{"compound": "Ta2Si", "space_group": "I4/mcm, #140", "system": "(1 0 1) surface plane, 3.9 Å film", "method": "PBE", "specific surface energy [J/m2]": 2.43}
{"compound": "CuFeCl4", "space_group": "C2/m, #12", "method": "rev-vdW-DF2", "cell volume per atom [Å^3/atom]": 20.8}
{"compound": "Ga2NAs", "space_group": "P3m1, #156", "system": "neutral point defect V_N (site 2 of 2), 32-atom cell, from the pure elements", "method": "PBEsol", "remark": "doubtful: it includes the strain energy of another functional's geometry", "defect formation enthalpy ΔHf [eV]": 1.76}
{"compound": "zinc-blende ZnS", "space_group": "F-43m", "system": "(110) surface, 15.1 Å film", "method": "PBE", "conduction band minimum below the vacuum level [eV]": 3.67, "lab value": "electron affinity = 3.8 eV ((110) face, photoemission ionisation energy minus band gap)"}
{"compound": "Zn2PBr", "space_group": "P3m1, #156", "method": "PET-MAD-S 1.6+D3(BJ) (machine-learned potential)", "Voigt–Reuss–Hill shear modulus [GPa]": 17.69, "Young's modulus E in the Hill approximation [GPa]": 46.14, "C11 [GPa]": 101.5, "C12 [GPa]": 42.29, "C13 [GPa]": 11.27, "C33 [GPa]": 52.22}
{"compound": "La2Pd2ZnSn", "space_group": "Pc, #7", "system": "neutral point defect V_Sn, 24-atom cell", "method": "PBEsol", "density of states N(E) averaged over approximately EF ± 0.4 eV [states/eV per atom]": 0.703}
{"compound": "Sr2HfTiO6", "space_group": "I4/m", "method": "MACE-MPA-0+D3(BJ) (machine-learned potential)", "formation energy [eV per atom]": -3.51}
{"compound": "Li2ZnSi3", "space_group": "Cm, #8", "system": "neutral point defect V_Li (10-fold site), 24-atom cell, from the pure elements", "method": "PBE", "defect formation enthalpy ΔHf [eV]": 0.81}
{"compound": "ScSbSe2Te", "space_group": "R3m, #160", "system": "atomically thin sheet, 2 layers", "method": "PBE+D3(BJ)", "remark": "doubtful", "workfunction [eV]": 5.54}
{"compound": "ScSbSeTe2", "space_group": "R3m", "system": "neutral Te interstitial, 35-atom cell, from the pure elements", "method": "PBE+D3(BJ)", "defect formation enthalpy ΔHf [eV]": 2.28}
{"compound": "Ge3Si3N8", "space_group": "P-6, #174", "system": "neutral point defect V_Si, 28-atom cell", "method": "PBEsol", "remark": "doubtful: the moment doesn't fit the electron count, so bands are partly filled on this k-mesh", "M_tot per cell [μB]": 3.428, "largest atomic spin magnetic moment [μB]": 0.631}
{"compound": "RuO2", "space_group": "I41/amd, #141", "system": "(1 1 0) surface plane, 5.4 Å film", "method": "PW91", "remark": "doubtful: it includes the strain energy of another functional's geometry", "specific surface energy [J/m2]": 1.48}
{"compound": "MgHgF4", "space_group": "Cmmm, #65", "system": "neutral point defect V_F (2-fold site), under -0.8% of biaxial strain in the (100) plane ({110} on the underlying tetragonal axes), 24-atom cell, from the pure elements", "method": "PBE+D3(BJ)", "remark": "doubtful: it includes the strain energy of another functional's geometry", "defect formation enthalpy ΔHf [eV]": 3.66}
{"compound": "Nb2W", "space_group": "Fmmm, #69", "system": "(0 0 1) surface plane, 6.9 Å film", "method": "PBE", "workfunction [eV]": 4.55}
{"compound": "In3GaAlPAs4", "space_group": "Cm, #8", "method": "PET-OMat-S (machine-learned potential)", "longitudinal sound velocity vl (polycrystalline) [km s⁻¹]": 4.454, "S-wave velocity of the polycrystalline material [km s⁻¹]": 2.511, "Debye temperature from elastic wave velocities [K]": 279.2}
{"compound": "CdSO4", "space_group": "Cmcm, #63", "method": "MACE-MPA-0 (machine-learned potential)", "cell volume per atom [Å^3/atom]": 12.7, "lab value": "CdSO4 (Pmn21): volume = 12.12 Å³/atom (diffraction)"}